DFT results

At the MS-B86bl level, Mg4YSc3Ir2 in Amm2 (-0.75% biaxial strain in the (010) plane) (remark: doubtful) shows a DOS within ~0.2 eV of E_F of 0.567 states/eV per atom. According to HISS, CuPtAg4 in C2/m has a DOS within ~0.2 eV of E_F of 0.248 states/eV per atom. At the GGA-PBEsol level, Pd2Zn3 in R-3m, #166 shows a DOS within ~0.2 eV of E_F of 0.196 states/eV per atom, a VRH shear modulus G of 41.55 GPa, a VRH Young's modulus of 113.8 GPa, a c11 of 256.3 GPa, a c12 of 112.9 GPa and a c13 of 87.97 GPa. According to HSE, BaCaMgZn in F-43m, #216 has a DOS within ~0.2 eV of E_F of 0.716 states/eV per atom and a mean magnitude of the group velocity on the Fermi surface of 4.439 10⁵ m/s. At the optB86b-vdW level, full-Heusler Co2FeGa ((001) in-plane biaxial strain of +0.8%) shows a DOS within ~0.2 eV of E_F of 0.294 states/eV per atom, a mean magnitude of the group velocity on the Fermi surface of 5.784 10⁵ m/s, a spin polarization ratio near the Fermi energy of 49.50 %, a largest atomic spin magnetic moment of 2.731 μB, an energy relative to the unstrained structure of 1.014 meV/atom and an average in-plane stress (σ_xx + σ_yy)/2 (tensile > 0) of 1.812 GPa. At the AM05 level, Ni4SnY in Cmmm, #65 shows a DOS within ~0.2 eV of E_F of 0.779 states/eV per atom. According to BEEF-vdW, ZrV2S2Se4 in C2/m has a DOS within ~0.2 eV of E_F of 0.473 states/eV per atom, a spin polarization ratio near the Fermi energy of 73.25 % and a largest atomic spin magnetic moment of 1.106 μB. According to GGA-PBEsol, AgCd2Ga in R3m has a DOS within ~0.2 eV of E_F of 0.298 states/eV per atom, a mean magnitude of the group velocity on the Fermi surface of 9.807 10⁵ m/s, a VRH shear modulus G of 15.53 GPa, a VRH Young's modulus of 43.50 GPa, a c11 of 85.43 GPa and a c12 of 63.83 GPa. According to HSE, BiIn4 in P-3m1, #164 has a DOS within ~0.2 eV of E_F of 0.377 states/eV per atom. According to r2SCAN+SOC, Al2AuNb in P4/mmm, #123 ((100) in-plane biaxial strain of -1%) has a DOS within ~0.2 eV of E_F of 0.322 states/eV per atom, a mean magnitude of the group velocity on the Fermi surface of 4.918 10⁵ m/s, an energy relative to the unstrained structure of 2.406 meV/atom and an average in-plane stress (σ_xx + σ_yy)/2 (tensile > 0) of -2.433 GPa. According to HSEsol, CGeSn2 in P63mc, #186 ((10-10) in-plane biaxial strain of -3.6%) has a DOS within ~0.2 eV of E_F of 0.102 states/eV per atom, an energy relative to the unstrained structure of 31.24 meV/atom and an average in-plane stress (σ_xx + σ_yy)/2 (tensile > 0) of -6.996 GPa. At the HSE level, MgNZr2 in R-3m, #166 shows a DOS within ~0.2 eV of E_F of 0.491 states/eV per atom and a mean magnitude of the group velocity on the Fermi surface of 3.893 10⁵ m/s. At the r²SCAN level, B3V2 in Cmcm, #63 ((001) in-plane biaxial strain of -1%) shows a DOS within ~0.2 eV of E_F of 0.370 states/eV per atom, an energy relative to the unstrained structure of 3.637 meV/atom and an average in-plane stress (σ_xx + σ_yy)/2 (tensile > 0) of -7.286 GPa. At the optB86b-vdW level, NbTaV3 in Cm, #8 (at p = 6 GPa) shows a DOS within ~0.2 eV of E_F of 1.497 states/eV per atom. At the BEEF-vdW level, WMnFeAl in F-43m (+1% biaxial strain in the (001) plane) shows a DOS within ~0.2 eV of E_F of 0.219 states/eV per atom, a mean magnitude of the group velocity on the Fermi surface of 2.093 10⁵ m/s, an energy relative to the unstrained structure of 3.536 meV/atom and an average in-plane stress (σ_xx + σ_yy)/2 (tensile > 0) of 4.562 GPa. At the HSE level, S4Te2Zr3 in P-3m1, #164 ((0001) in-plane biaxial strain of -1%) shows a DOS within ~0.2 eV of E_F of 0.163 states/eV per atom. According to WC, NbMoCN in R3m has a DOS within ~0.2 eV of E_F of 0.392 states/eV per atom and a mean magnitude of the group velocity on the Fermi surface of 5.140 10⁵ m/s. At the r²SCAN level, NiCuAl2 in I-4m2 shows a DOS within ~0.2 eV of E_F of 0.302 states/eV per atom and a mean magnitude of the group velocity on the Fermi surface of 7.187 10⁵ m/s. At the AM05 level, O4WY in Cmmm, #65 shows a DOS within ~0.2 eV of E_F of 0.425 states/eV per atom. At the vdW-DF3-opt2 level, CuInSn in P21/m, #11 shows a DOS within ~0.2 eV of E_F of 0.311 states/eV per atom. At the AM05 level, AlGa4N2P3 in R3m, #160 shows a DOS within ~0.2 eV of E_F of 0.060 states/eV per atom. At the r2SCAN+SOC level, W2Si in I4/mcm shows a DOS within ~0.2 eV of E_F of 0.581 states/eV per atom. At the HSE12s+SOC level, AlW in P4/nmm, #129 shows a DOS within ~0.2 eV of E_F of 0.368 states/eV per atom and a mean magnitude of the group velocity on the Fermi surface of 5.403 10⁵ m/s. According to rVV10, Ag2InGa in P4/mmm (on the lattice of Mg2InGa) has a DOS within ~0.2 eV of E_F of 0.390 states/eV per atom. According to LDA, C2Lu3 in P-3m1, #164 (using the Y3C2 cell parameters) has a DOS within ~0.2 eV of E_F of 0.397 states/eV per atom. At the GGA-PBEsol level, InSbSe4 in C2/m shows a DOS within ~0.2 eV of E_F of 0.386 states/eV per atom, a VRH shear modulus G of 13.15 GPa, a VRH Young's modulus of 35.87 GPa, a Poisson's ratio (Voigt–Reuss–Hill average) of 0.364, a longitudinal sound velocity v_l (polycrystalline) of 3.123 km/s and a shear sound speed (polycrystalline) of 1.446 km/s. At the r²SCAN level, V2PdN in R3m shows a DOS within ~0.2 eV of E_F of 0.647 states/eV per atom, a mean magnitude of the group velocity on the Fermi surface of 3.088 10⁵ m/s, a Drude ħω_p (rms average over x, y and z) of 3.783 eV, a Drude plasma frequency for light polarized in the basal plane of 4.139 eV, an intraband plasma frequency ω_p (E ∥ c) of 2.945 eV and an orientation-averaged ρλ product of 12.20 10⁻¹⁶ Ω m². According to r²SCAN, Cu2ZrP2 in P-3m1 has a DOS within ~0.2 eV of E_F of 0.124 states/eV per atom. According to r²SCAN, LaPt2ScZn in I-4m2, #119 ((001) in-plane biaxial strain of +1.5%) has a DOS within ~0.2 eV of E_F of 0.697 states/eV per atom, an energy relative to the unstrained structure of 3.595 meV/atom and an average in-plane stress (σ_xx + σ_yy)/2 (tensile > 0) of 1.794 GPa. According to r²SCAN, B4ScTa in P6/mmm, #191 has a DOS within ~0.2 eV of E_F of 0.143 states/eV per atom, a Drude ħω_p (rms average over x, y and z) of 4.582 eV, a Drude plasma frequency for light polarized in the basal plane of 4.931 eV, an intraband plasma frequency ω_p (E ∥ c) of 3.789 eV, an orientation-averaged ρλ product of 18.85 10⁻¹⁶ Ω m² and a basal-plane ρλ of 15.93 10⁻¹⁶ Ω m². According to GGA-PBEsol, delafossite PdCoO2 in R-3m (at 7.5 GPa) has a DOS within ~0.2 eV of E_F of 0.144 states/eV per atom, a Drude ħω_p (rms average over x, y and z) of 3.726 eV, a Drude plasma frequency for light polarized in the basal plane of 4.558 eV, an orientation-averaged ρλ product of 22.17 10⁻¹⁶ Ω m², a basal-plane ρλ of 14.81 10⁻¹⁶ Ω m² and a mean magnitude of the group velocity on the Fermi surface of 5.476 10⁵ m/s. Experimentally, PdCoO2 (R-3m) has a plasma energy of 4.13 eV (in the basal plane, at 295 K, from the optical conductivity, on a single crystal). Experimentally, PdCoO2 (R-3m) at ambient pressure has a plasma energy of 4.09 eV (single crystal, in the basal plane, Drude fit to the optical conductivity). According to HSE12, L12 Al3Ta has a DOS within ~0.2 eV of E_F of 0.430 states/eV per atom and a mean magnitude of the group velocity on the Fermi surface of 6.925 10⁵ m/s.